DFT results

Crystal	Symmetry	Case	Method	Remark	Result
tetragonal RbGaPo2	No. 140	-	r²SCAN	-	E_f -0.7 eV/atom
triclinic GdFe15InSi15O48	No. 1	-	r²SCAN+U	-	E_f -2.5 eV/atom
monoclinic Sr2BiAlO6	No. 14	-	HSE	-	calculated min. direct gap 2.39 eV; calculated SOC-corrected band gap 2.42 eV
CoPdPt2	R-3m	-	r²SCAN	-	calculated electronic band gap 0.0 eV
hexagonal YAl2C2	No. 194	-	r²SCAN	-	E_f -0.4 eV/atom
monoclinic Mg3Ge3V2O12	No. 15	-	r²SCAN+U	the magnetic order is undecided	net magnetic moment μ 0.0 μB per atom
monoclinic Ca7Ta16TeO48	No. 8	-	r²SCAN	-	net magnetic moment μ 0.0 μB per atom
Zn6O5F2	I-4m2	-	r²SCAN+rVV10	no self-trapped carrier was found	EST(h⁺) 0.00 eV
rhombohedral GdNi3	No. 166	-	r²SCAN	-	shear modulus μ 59 GPa; E 154 GPa
orthorhombic Ba4Zn5As4O3	No. 20	(130) face	r²SCAN+rVV10	-	surface formation energy 0.9 J/m2
monoclinic TiTa3Si2	No. 11	(210) face	r²SCAN	-	surface formation energy 2.4 J/m2
CaSn2Te3	Cmmm	-	r²SCAN	-	E_f -0.7 eV/atom
rhombohedral Mg3NiTi4O12	No. 148	(3-2-12) face	r²SCAN	-	surface formation energy 1.4 J/m2
Na6CrO4(O2)2	Pmn21	-	r²SCAN	-	B0 47 GPa
Mn2Fe3Ga3	Pmmm	(112) surface	r²SCAN	-	surface formation energy 1.5 J/m2
rhombohedral Sc2Mo3O12	No. 167	-	r²SCAN	-	mean atomic volume 19 Å^3/atom
trigonal Zr3Ta8C7	No. 164	-	GGA-PBEsol	-	E_f -0.8 eV/atom
trigonal Na4Zr4In3N2	No. 156	-	r²SCAN+rVV10	-	mean atomic volume 22 Å^3/atom
monoclinic CdSc4Hf(AsO4)6	No. 8	(010) face	r²SCAN	-	ionisation energy 7.9 eV
cubic Ca6Mg23	No. 225	-	r²SCAN	-	shear modulus μ 20 GPa; E 50 GPa
rhombohedral CaHfO3	No. 148	-	a hybrid's calculation of manganese's light (HSE06 ΔSCF on r²SCAN+U's structure, scaled to measurement)	-	emission energy Eem of Mn²⁺ 2.23 eV
orthorhombic Ba2CO4	No. 62	-	r²SCAN	-	mean atomic volume 14 Å^3/atom
tetragonal ZnPdSe2	No. 131	neutral selenium vacancy defect, selenium-rich environment	r²SCAN	-	formation enthalpy 3.0 eV
monoclinic Ag5Ga6O12	No. 11	-	r²SCAN	-	calculated electronic band gap 0.0 eV
Ag6Ga7O14	R-3	(11-20) surface	r²SCAN	-	surface formation energy 1.1 J/m2
triclinic Gd4NiHf2O12	No. 2	(02-1) face	r²SCAN	-	E_ads of H2O (this calculation's functional) -0.86 eV
trigonal CsLu3Zr2N6	No. 164	-	r²SCAN	-	B0 153 GPa
rhombohedral LiMgHf2B6	No. 160	-	r²SCAN	-	E_f -0.7 eV/atom
orthorhombic AgCO3	No. 63	(110) face	r²SCAN	-	ionisation energy 6.7 eV
orthorhombic Ba2Pd5Ge4	No. 64	-	r²SCAN	-	E_surf for the lowest-energy termination of the most easily formed face 0.70 J/m2; palladium share of the lowest-energy facet viewed down the surface normal 30 %
orthorhombic K2TiAs2	No. 72	-	the study of doping limits (r²SCAN+rVV10, against HSE06's band edges)	-	p-type Fermi-level pinning energy above the valence-band maximum -0.69 eV; n-type doping limit (E_CBM − EF) -0.65 eV
orthorhombic Ca3AgSi3	No. 44	-	r²SCAN	-	calculated electronic band gap 0.0 eV